Formula  Symmetry  Case  experiment  Functional  Remark  Calculated lowest direct band-gap energy E_dir [eV]
Sn2GeSi5  Pm  +1.5% biaxial strain in the (100) plane  -  B3PW91  -  0.988
ZrSSe  C2/m  -0.75% uniaxial deformation along [010]  -  DFT-LDA  -  0.402
ordered In0.25Ga0.25Al0.5N  P-42m  -  -  HSE06@PBE  -  3.104
ordered In0.75Al0.25P0.75As0.25  P3m1  -  -  GGA-PBEsol  -  0.573
RuZrN2  R-3m  +3.6% [0001]/[1-100] shear strain  -  GGA-PBE  -  0.692
MoSi2-type Al2Os  -  -1.6% isotropic strain within the (001) plane  -  HSE06+D3(BJ)+SOC  -  2.059
W2SSe3  P-3m1  P-3m1 order with 5% unlike pairs  -  WC  -  1.531
RbAgO  I4/mmm  -  -  PBE0@PBE  -  3.717
Al2ScLaO6  P-3m1  -  -  HSE06 hybrid DFT  -  5.440
ordered Mg0.5Cd0.5Si0.5Ge0.5O3  R3  -  -  HSE06@PBE  -  4.495
PbCdGeS4  I-4  -1.2% biaxial strain in the (001) plane  -  GGA-PBE  -  2.298
PdPtRb4F12  R-3m  lattice parameters set to Cs4PtPdF12 values  -  PBE0@PBE  -  4.547
TaBiPb2O6  Amm2  -0.5% isotropic strain within the (001) plane  -  HSE06@PBE  doubtful: the step to a band edge, which was taken from another method's bands, may not hold here  2.761
ordered Mg0.4Zn0.6O  R-3m  -1% uniaxial deformation along [11-20]  Mg0.4Zn0.6O (alloy, wurtzite, P63mc): optical gap = 4.35 eV (film, 298 K, direct-gap plot, excitonic edge, barrier layer, optical transmittance)  GGA-PBE  -  1.632
strontium hafnate  P4/mbm  -1.5% uniaxial deformation along [110]  SrHfO3 (Pnma): band gap = 6.1 eV (film, spectroscopic ellipsometry)  GGA-PBEsol  -  3.675
TaVO5  Pm  on the lattice of TaNbO5  -  GW (G0W0@PBE)  -  1.904
platinum dioxide  -  2D sheet  -  PW91  -  2.145
zirconium silicate  C2  external pressure of 4 GPa  -  GGA-PBEsol  -  4.715
ordered W0.5Mo0.5STe  P3m1  -  -  GW (G0W0@PBE)  -  1.713
SrPbTi2O6  P4/mmm  +0.75% biaxial strain in the (001) plane  -  r2SCAN meta-GGA  -  2.405
GaCuSTe  R3m  -2% uniaxial deformation along [0001]  -  r2SCAN+rVV10  -  0.901
NaCs2I3  P-3m1  -  -  GW (G0W0@PBE)  -  5.566
Mg3Y2Bi4  P-43m  -  -  HSE06@PBE  -  1.850
AlB3N4  P-6m2  -  -  r2SCAN+D3(BJ)  -  3.072
SnCsClI2  Pmmm  +1% isotropic strain within the (001) plane  -  PBE0  -  2.940
water  C2221  -  H2O (ice, P63/mmc): optical gap = 7.4 eV (ultraviolet absorption edge)  rev-vdW-DF2  -  5.352
ordered Ge2.5Si0.5N4  Pm  +2% isotropic strain within the (100) plane  -  HSEsol  -  3.745
ordered Sc0.4In0.2Al0.4N  R3m  -  -  B3LYP  -  3.328
yttrium orthoaluminate  R32  -2% uniaxial deformation along [0001]  -  GGA-PBE  -  4.175
cubic BaZrO3  Pm-3m  at 8 GPa, started as Amm2  BaZrO3 (cubic perovskite, Pm-3m) at ambient pressure: smallest direct gap = 4.89 eV (UV-visible transmittance)  WC  -  3.385
ordered ZnS0.875Se0.125  P3m1  -  -  HSE06@PBE  -  2.729
ordered In0.4Al0.6Sb  R3m  -  -  GGA-PBEsol  -  0.544